At the r²SCAN level, HfNbCN [P4/mmm] shows a density of states within about 0.4 eV of the Fermi level of 0.351 states/eV per atom.
According to PBEsol, orthorhombic MoWSi<sub>4</sub> [#67] has a volume of 13.3 Å³/atom.
According to HSE06@PBE, trigonal ZnSiN<sub>2</sub>(11-20) [#156] (4.6 Å thick layer) has a calculated smallest direct gap of 2.533 eV.
According to vdW-DF-cx, Ca2SeS [P4/mmm] has a bulk modulus of 56 GPa.
At the PBE level, a magnesium substitutional on lithium in tetragonal NiLiO<sub>2</sub> [#141] (1/8 substitution) shows a lattice constant a of 4.048 Å, a lattice constant c of 8.268 Å, a mean distance from the doped site to its 4 nearest neighbours of 2.034 Å and a change in volume per atom of 1.299 %.
According to LDA, trigonal Ga<sub>3</sub>InTe<sub>4</sub> [#156] has a calculated gap between filled and empty levels of 0.084 eV.
According to r²SCAN, a sheet of rhombohedral CdP<sub>2</sub>SnS<sub>6</sub> [#148] (N = 2 layers) (remark: doubtful: it includes the strain energy of another functional's geometry) has a cleavage energy of 0.04 J/m2.
According to PBEsol, a neutral hydrogen interstitial in monoclinic ReKO<sub>4</sub> [#15] (calculated in a cell of 24 atoms) has a largest shift of a host atom of 0.393 Å.
According to r²SCAN, a neutral Ta vacancy in TaNb2N3 [P-6m2] (24-atom cell) has a density of states within about 0.4 eV of the Fermi level of 0.233 states/eV per atom.
Experiment gives GaP (F-43m) a formation enthalpy of -100 kJ/mol (298 K, thermochemical tables). At the SevenNet-l3i5 (machine-learned potential) level, wurtzite GaP shows a formation energy of -0.41 eV/atom.
According to rev-vdW-DF2, Sr3As4 [Fdd2] has a calculated band gap of 0.60 eV.
At the PBE level, a neutral cadmium self-interstitial in tetragonal CdAgHf<sub>2</sub> [#99] (-1.5% biaxial (001) strain, 32-atom supercell, elemental reference states) shows a formation energy of 3.51 eV.
At the PBE level, Sc4AlInN6 [Pmmn] shows a volume of 11.4 Å³/atom.
At the PBEsol level, monoclinic GaInS<sub>3</sub>(010) [#8] (3.8 Å thick layer) shows an ionization potential of 5.74 eV.
Experimentally, Al2O3 (phase not stated) has an electron affinity of 1.35 eV. At the PBEsol level, θ-Al<sub>2</sub>O<sub>3</sub>(100) [#12] (17.2 Å thick layer) shows an electron affinity of 2.52 eV.
According to PBE, Sb substituting for Te (site 2 of 2) in TeSe [C2] (1 in 18) has a lattice constant a of 13.49 Å, a lattice constant b of 4.374 Å, a lattice constant c of 7.918 Å, a mean distance from the doped site to its 2 nearest neighbours of 2.697 Å and a change in volume per atom of -0.812 %.